HSE gives Zn3STe2 (space group C222) (P2 order) a lattice constant a of 4.102 Å, a unit cell dimension b of 7.266 Å, a c of 9.366 Å, a crystal density of 5.755 g/cm^3 and an average nearest-neighbor distance of 2.556 Å.
r2SCAN+D3(BJ) gives PdO₂F₂ (space group P1̄) a lattice constant a of 4.684 Å, a unit cell dimension b of 5.403 Å, a c of 5.650 Å, a crystal density of 4.732 g/cm^3, an average nearest-neighbor distance of 1.712 Å and a shortest O nearest-neighbour distance of 1.293 Å.
r²SCAN gives ZrNiGe4 (space group P4/mmm) (+1% biaxial strain in the (001) plane) a lattice constant a of 3.855 Å, a c of 7.221 Å, a crystal density of 6.815 g/cm^3, an average nearest-neighbor distance of 2.520 Å, a shortest Ge nearest-neighbour distance of 2.455 Å and a distance from Ge to its farthest first-shell neighbor of 3.041 Å.
Measurements on unstrained SrCu2O2 (I41/amd) find a = 5.469, c = 9.826 Å (powder) and a density of 5.51 g/cm³ (single crystal, direct density measurement). r²SCAN predicts that SrCu₂O₂ (space group I4₁/amd) (-1% biaxial strain in the (001) plane) has a lattice constant a of 5.402 Å, a c of 9.914 Å, a crystal density of 5.665 g/cm^3, an average nearest-neighbor distance of 1.967 Å, a shortest Sr nearest-neighbour distance of 2.465 Å and a distance from Sr to its farthest first-shell neighbor of 2.701 Å.
HSE gives Bi₂ScS₄Cl (space group C2/m) (at 1.5 GPa) a lattice constant a of 12.30 Å, a unit cell dimension b of 3.833 Å, a c of 8.538 Å, a crystal density of 5.746 g/cm^3, an average nearest-neighbor distance of 2.657 Å and a mean bond length between the Sc site and its 6 nearest neighbours of 2.582 Å.
GGA-PBEsol gives RuRhCo6 (space group Pmm2) (+2% biaxial strain in the (001) plane) a lattice constant a of 2.601 Å, a unit cell dimension b of 8.149 Å, a c of 4.353 Å, a crystal density of 10.04 g/cm^3, an average nearest-neighbor distance of 2.473 Å and a shortest Rh nearest-neighbour distance of 2.531 Å.
HSE06+D3 predicts that In2GaTeSe2 (space group Cm) (-2% uniaxial strain along [100]) has a lattice constant a of 20.63 Å, a unit cell dimension b of 4.059 Å, a c of 8.991 Å, a crystal density of 5.356 g/cm^3, an average nearest-neighbor distance of 2.612 Å and a shortest Te nearest-neighbour distance of 2.637 Å.
Measurements on unstrained SrCuSF (P4/nmm) find a = 3.956, c = 8.659 Å (diffraction). HSE predicts that SrCuSF (space group P4/nmm) (-1.2% uniaxial strain along [001]) has a lattice constant a of 3.972 Å, a c of 8.584 Å, a crystal density of 4.959 g/cm^3, an average nearest-neighbor distance of 2.442 Å, a shortest Cu nearest-neighbour distance of 2.424 Å and a distance from Cu to its farthest first-shell neighbor of 2.424 Å.